Simulation summary

compound & space group & case & theory & remark & atomic volume [Å³/atom] & measured \\
\hline
wurtzite mercuric telluride & - & - & GGA-PBE & doubtful & 37 & HgTe (F-43m): volume = 33.70 Å³/atom (diffraction) \\
CaBi$_2$O$_4$ & Imma, #74 & - & CHGNet 0.3.0 (machine-learned potential) & - & 17 & - \\
4H-germanium & - & - & GGA-PBE & - & 24 & Ge (Fd-3m): volume = 22.63 Å³/atom (diffraction) \\
ZrCuSi$_2$ & P4/nmm, #129 & (001) biaxial strain, ε = -1% & AM05 & - & 15 & - \\
iron (Fe) & I4/mmm, #139 & (001) biaxial strain, ε = +0.8% & EAM (force field) & doubtful: it relaxed to a cell whose proportions differ from the given one's by over 8% & 12 & unstrained Fe (Im-3m): volume = 11.70 Å³/atom (8 K, diffraction) \\
KLaTiBiO$_6$ & F$\bar{4}$3m, #216 & - & MACE-MPA-0 (machine-learned potential) & - & 14 & - \\
TaNbO5 & Pmn21 & +3% biaxial strain in the (001) plane & SevenNet-0 (machine-learned potential) & - & 15 & - \\
EuOs$_4$Sb$_{12}$ & Im$\bar{3}$, #204 & - & MACE-MPA-0 (machine-learned potential) & - & 24 & - \\
ZrW$_3$Si$_4$ & Pmm2, #25 & ε_[010] = +0.5%, uniaxial & PET-OMAD-S (machine-learned potential) & - & 15 & - \\
Ta4NbV3C4 & Pm & - & r²SCAN & - & 13 & - \\
zincblende aluminum antimonide & - & - & LDA & - & 28 & volume = 28.86 Å³/atom (diffraction) \\
HfZrO4 & I-42m & - & rev-vdW-DF2 & - & 11 & - \\
Ta4AlTe8 & F-43m & - & GGA-PBE & - & 27 & - \\
ordered W$_{0.5}$Mo$_{0.5}$Te$_2$ & P$\bar{6}$m2, #187 & - & rev-vdW-DF2 & - & 25 & - \\
Zr$_2$CN & P4/mmm, #123 & ε_[100] = +1.5%, uniaxial & vdW-DF-cx & - & 12 & - \\
Mg2GeSiO6 & Cc & - & SevenNet-0 (machine-learned potential) & - & 12 & - \\
Cr$_3$RuCN$_3$ & P3m1, #156 & - & PET-OMat-S (machine-learned potential) & - & 9 & - \\
MnP-type palladium monosilicide & Pnma, #62 & (001) biaxial strain, ε = -1.5% & GGA-PBE & - & 15 & unstrained PdSi (Pnma): volume = 14.65 Å³/atom (diffraction) \\
ordered W$_{0.5}$Mo$_{0.5}$C & Pmm2, #25 & - & PET-MAD-S 1.6 (machine-learned potential) & - & 10 & - \\
KLaZr$_2$O$_6$ & P4/mmm, #123 & - & GGA-PBEsol & - & 14 & - \\
HfVO4 & P-4m2 & - & SevenNet-0 (machine-learned potential) & - & 10 & - \\
β-Ge3N4 & P63/m & -0.8% uniaxial strain along [0001] & r²SCAN & - & 12 & - \\
hafnium orthosilicate (HfSiO$_4$) & I$\bar{4}$m2, #119 & - & r²SCAN & - & 11 & HfSiO4 (I41/amd): volume = 10.73 Å³/atom (diffraction) \\
ordered Mg$_{0.5}$Zn$_{0.5}$O & P3m1, #156 & - & GGA-PBEsol & - & 12 & - \\
C$_5$Si$_7$ & Cm, #8 & - & PET-OMat-S (machine-learned potential) & - & 13 & - \\
TiMoSe4 & P-6m2 & at 6 GPa & rev-vdW-DF2 & - & 19 & - \\
Ru$_{11}$Ni & Pmm2, #25 & - & SevenNet-l3i5 (machine-learned potential) & - & 14 & - \\
Os$_2$HgZn$_4$Ga & R$\bar{3}$m, #166 & - & GGA-PBE & - & 15 & - \\
ordered Zr$_{0.5}$Ti$_{0.5}$Ge & P$\bar{6}$m2, #187 & initial symmetry P3m1 & PET-OMAD-S (machine-learned potential) & - & 18 & - \\
sperrylite (platinum diarsenide) & - & - & GGA-PBE & - & 19 & volume = 17.70 Å³/atom (diffraction) \\
IrPt & R$\bar{3}$m, #166 & (10$\bar{1}$0) biaxial strain, ε = +3% & GGA-PBEsol & - & 15 & - \\
CaBi$_2$SnO$_6$ & R$\bar{3}$, #148 & (0001) biaxial strain, ε = +0.75% & MACE-MPA-0+D3(BJ) (machine-learned potential) & - & 15 & - \\